NiCsAsO4 in R-3 was studied in r2SCAN+U (remark: without scattering by spins), where its lattice thermal conductivity along a at 300 K by the Boltzmann equation in r2SCAN+U equals 4.62 W/(m K), its lattice thermal conductivity along b at 300 K by the Boltzmann equation in r2SCAN+U equals 4.62 W/(m K), its lattice thermal conductivity along c at 300 K by the Boltzmann equation in r2SCAN+U equals 1.42 W/(m K), its lattice thermal conductivity in its best direction at 300 K by the Boltzmann equation in r2SCAN+U equals 4.62 W/(m K) and its mean lattice thermal conductivity with one isotope of each element at 300 K by the Boltzmann equation in r2SCAN+U equals 3.57 W/(m K). Within phonons alone in r2SCAN, at 300 K, In2RuLi in Fm-3m is found to have a mean free path of electrons at 300 K in r2SCAN of 9.5 nm. Sb8Te3 in R-3m was studied in r2SCAN+rVV10, where its net moment equals 0.00 μB/atom. InHg2AgS4 in I-42m (temperature: 300) was studied in Boltzmann equation in the hybrid HSE06, where its mean lattice thermal conductivity in HSE06 at 300 K equals 1.1 W/(m K), its lattice thermal conductivity in its worst direction at 300 K by the Boltzmann equation in HSE06 equals 1.04 W/(m K), its ratio of the best direction's lattice thermal conductivity to the worst's at 300 K by the Boltzmann equation in HSE06 equals 1.03, its mean width of the phonons, as a share of their frequency, at 300 K by the Boltzmann equation in HSE06 equals 3.95 % and its share of the lattice thermal conductivity that is tunnelling between modes at 300 K by the Boltzmann equation in HSE06 equals 10.10 %. Within HSEsol, CdSnSbP in Cc is found to have an energy of formation of -0.08 eV/atom. Within GGA-PBEsol, MoTi4Te4 in I4/m (wavelength: 633, thickness: 10) is found to have a least plasma energy over polarisations of 2.13 eV, a ratio of the second-greatest to the greatest of the three principal plasma energies of 0.91, a reflectance at 633 nm of 51 %, a plasmonic quality −ε1/ε2 at 633 nm of 0.00, a lightness L* of 74 and a redness a* of 3. Al3Fe7 in R-3m was studied in Meep, on r2SCAN, where its wire-grid extinction ratio at 365 nm equals 26.7 dB and its wire-grid transmittance at 365 nm equals 66 %. Ag2SrLi2 in P4/mmm was studied in GGA-PBEsol, where its energy of formation equals -0.19 eV/atom. Within HSE06 hybrid DFT, BaGe2O5 in Cmce is found to have a static permittivity of 14.3. the Ti2Zr(11-20) surface in P6/mmm was studied in r2SCAN meta-GGA, where its work function equals 4.15 eV. Within HSE06 hybrid DFT, K2BeF4 in Pnma is found to have a computed least direct gap of 9.62 eV. Within r2SCAN with the coupling to phonons, Zr2NiGa3 in Cm is found to have a Sommerfeld coefficient γ in r2SCAN, with any correction for spin-orbit coupling of 8.63 mJ/(mol K²). Within r2SCAN meta-GGA, Ti2N in P4/nmm is found to have a shear modulus of 118 GPa and a Young's modulus of 296 GPa. Within isotropic Eliashberg theory in r2SCAN, CuY2S in Cmcm is found to have a superconducting temperature by isotropic Eliashberg theory of 0.0 K. Within r2SCAN+U, V3Ru2AgO12 in P-1 is found to have a density of 4.55 g/cm³ and an energy above competing phases of 83 meV/atom. Bi2Hg in P-3m1 was studied in r2SCAN meta-GGA, where its resistivity times mean free path equals 32.1 10⁻¹⁶ Ω m², its resistivity times mean free path, along the best axis equals 27.7 10⁻¹⁶ Ω m², its resistivity times mean free path, along the worst axis equals 34.9 10⁻¹⁶ Ω m² and its spin polarisation of the current, negative for the minority spin equals 0.00 %. PrCo12B6 in R-3m was studied in r2SCAN meta-GGA, where its energy of formation equals -0.24 eV/atom. Y2Te3 in Fddd was studied in r2SCAN+D4 with independent particles and HSE06's gap, at long wavelengths, where its long-wave birefringence by independent particles equals 0.008 and its long-wave refractive index by independent particles equals 2.85. BeZnO2 in I-42d was studied in r2SCAN meta-GGA, where its density equals 4.91 g/cm³, its energy above competing phases equals 43 meV/atom and its cohesive energy equals 4.98 eV/atom. GaCdNd in P-62m was studied in r2SCAN meta-GGA, where its density equals 7.65 g/cm³, its energy above competing phases equals 0 meV/atom and its states at Fermi level equals 0.13 per eV per atom. Within r2SCAN meta-GGA, Ga9Hf2Y in P4/mmm is found to have a density of 8.48 g/cm³, an energy above competing phases of 43 meV/atom, a cohesive energy of 3.96 eV/atom and a states at Fermi level of 0.30 per eV per atom. Within HSE06 hybrid DFT, Sr3GeO in Pnma is found to have a lattice thermal conductivity along a at 300 K by the Boltzmann equation in HSE06 of 1.92 W/(m K), a lattice thermal conductivity along b at 300 K by the Boltzmann equation in HSE06 of 1.97 W/(m K), a lattice thermal conductivity along c at 300 K by the Boltzmann equation in HSE06 of 2.02 W/(m K), a free path beyond which half of the heat is carried at 300 K by the Boltzmann equation in HSE06 of 7.9 nm, a mean lattice thermal conductivity with one isotope of each element at 300 K by the Boltzmann equation in HSE06 of 1.99 W/(m K) and a share of the heat-carrying phonons' scattering that is by four-phonon collisions at 300 K by the Boltzmann equation in HSE06 of 11.5 %. Within HSE06 hybrid DFT, BaZrB2O6 in R-3c is found to have a lattice thermal conductivity in its best direction at 300 K by the Boltzmann equation in HSE06 of 2.43 W/(m K). Within r2SCAN meta-GGA, Na5ReO6 in C2/m is found to have an energy of formation of -1.91 eV/atom. Within r2SCAN meta-GGA, Y2ScTe4 in C2/m is found to have a density of 5.39 g/cm³, an energy above competing phases of 22 meV/atom and a states at Fermi level of 0.24 per eV per atom. the σ-AlTa2(110) surface in P42/mnm was studied in r2SCAN meta-GGA, where its surface energy equals 2.50 J/m2. Within r2SCAN+rVV10, In2O5P in P-1 is found to have a lattice thermal conductivity along a at 300 K by the Boltzmann equation in r2SCAN of 4.29 W/(m K), a lattice thermal conductivity along b at 300 K by the Boltzmann equation in r2SCAN of 4.96 W/(m K), a lattice thermal conductivity along c at 300 K by the Boltzmann equation in r2SCAN of 3.63 W/(m K), a free path beyond which half of the heat is carried at 300 K by the Boltzmann equation in r2SCAN of 39.7 nm, a mean lattice thermal conductivity with one isotope of each element at 300 K by the Boltzmann equation in r2SCAN of 4.29 W/(m K) and a share of the heat-carrying phonons' scattering that is by four-phonon collisions at 300 K by the Boltzmann equation in r2SCAN of 7.6 %. CoNiS4 in P21/c was studied in r2SCAN meta-GGA, where its largest atomic moment equals 1.27 μB, its magnetisation equals 0.13 T, its size of the spin polarisation at Fermi level equals 100 % and its lead of parallel spins over the best other order equals -24 meV per magnetic atom. Within PBEsol, with HSE06's band energies, BaO3 in P-421m (carriers: electrons) is found to have an electron mobility from full matrix elements, along the best axis of 13 cm²/(V s), an electron mobility in the basal plane, where the crystal is tetragonal, trigonal or hexagonal of 13 cm²/(V s), an electron mobility along c, where the crystal is tetragonal, trigonal or hexagonal of 6 cm²/(V s), a weighted electron mobility, the mobility times the density-of-states mass to the power 3/2 of 20 cm²/(V s), a momentum relaxation time of electrons of 5 fs and a size of the Seebeck coefficient with 10¹⁸ electrons per cm³, by that model of 500 μV/K. Ti3SnO8 in P2/m was studied in HSE06 hybrid DFT, where its energy of formation equals -2.79 eV/atom. rock-salt MgS (gap: G0W0, wavelength: 589, thickness: 500) was studied in r2SCAN meta-GGA, where its computed Kane energy of the transition across the least direct gap equals 15.59 eV. AlMnFe2 in I4/mmm was studied in r2SCAN meta-GGA, where its magnetisation equals 0.00 T and its size of the spin polarisation at Fermi level equals 0.00 %. Measurements on AlMnFe2 (Fm-3m) find a saturation moment per atom of 0.295 μB (spontaneous magnetisation).